formula  space group  system  experiment  method  remark  result
tetragonal CSi₅  I4̄m2  -  -  PBEsol  without LO-TO splitting  top zone-centre optical mode 587 cm^-1
rhombohedral ScBi₂RuO₆  R3  -  -  PET-OMat-S (machine-learned potential)  -  bulk elastic modulus 114 GPa
AgHgAsS3  Cc  +1.6% biaxial strain in the (010) plane, other dimensions held  -  SevenNet-0 (machine-learned potential)  -  energy relative to the unstrained structure 1.756 meV per atom; mean in-plane normal stress in the tension-positive convention 0.708 GPa
tetragonal ordered SnZr₀.₅Ti₀.₅O₃  P4mm  -  -  PBE  doubtful  average electron effective mass 0.50 m_0
Ti2N  P-3m1  -  -  PBE  -  near-Fermi-level density of states (DOS, window half-width ≈ 0.2 eV) 1.068 states/eV per atom; Fermi velocity averaged over the Fermi surface 2.094 10⁵ m/s
Ga3Al3As5Sb  P3m1  -  -  PBE  -  volume 24.7 Å³/atom
cubic LaCoO₃  -  at 1.5 GPa  LaCoO3 (Pm-3m) at ambient pressure: volume = 11.15 Å³/atom (diffraction)  PET-OMat-S (machine-learned potential)  -  volume 11.2 Å³/atom
WMoO6  -  sheet, +4.5% biaxial strain in its plane  -  r2SCAN  doubtful  electron affinity 6.99 eV
orthorhombic PbMg₄Se₅  Imm2  on the lattice of PbCd4Se5  -  vdW-DF2  doubtful  average electron effective mass 0.82 m_0
MgO  R-3m  +1% biaxial strain in the (0001) plane  -  PBEsol  -  out-of-plane strain ε⊥ for the (0001) orientation -0.268 %
cubic Ag₂NiSn  Fm3̄m  -  -  PET-OMat-S (machine-learned potential)  -  softest optical mode frequency at q = 0 (negative if unstable) 94.71 cm^-1
tetragonal NbZr₂TiO₈  I4̄  -  -  SevenNet-0 (machine-learned potential)  -  ΔEf -3.02 eV per atom